Formula & Space group & Case & Theory & Result & measured \\
\hline
Ge2BiSbTe5 & Cm & - & PET-OMAD-S (machine-learned potential) & atomic volume 31 Å3/atom & - \\
geversite (platinum diantimonide) & - & (001) face, 9.7 Å thick film & PBEsol & surface energy γ 0.9 J m-2 & - \\
Os & P63/mmc & neutral N interstitial, under +1.5% of biaxial strain in the (0001) plane, 36-atom cell & PBEsol & maximum displacement of a host atom from its unrelaxed position 0.127 Å & - \\
tantalum monophosphide (TaP) & #109 & - & PBEsol & atomic volume 16 Å3/atom & - \\
CoIrGa6 & #31 & - & PBE & computed bandgap energy 0.0 eV & - \\
ZrHfS3Se & #156 & Bi incorporated on the Se sublattice, 1 out of 4 & PBE+D3(BJ) & ΔE_sub 2.2 eV & - \\
Ni2GeSi & P21/m & neutral Ni-on-Ge antisite, 32-atom cell, from the pure elements & PET-OMat-S (machine-learned potential) & defect formation enthalpy ΔHf 1.0 eV & - \\
B20 nickel monosilicide & - & - & PBE & atomic volume 12 Å3/atom & NiSi (Pnma): volume 12.10 Å³/atom (diffraction) \\
Co2Al5 & #194 & neutral missing Co atom (12-fold site), 28-atom supercell & PBEsol & density of states N(E) averaged over approximately EF ± 0.4 eV 0.307 states/eV per atom & - \\
ZrTi7N4 & #38 & neutral missing N atom (site 1 of 3), 24-atom simulation cell, with respect to the elemental phases & PBE & defect formation enthalpy ΔHf 4.3 eV & - \\
zinc-blende carborundum(110) surface & - & H-terminated 15.4 Å slab & PBEsol & ionisation energy 5.1 eV & - \\
CdHgZnTe3(100) surface & #44 & 6.7 Å thick film & PBEsol & conduction band minimum below the vacuum level 3.9 eV & - \\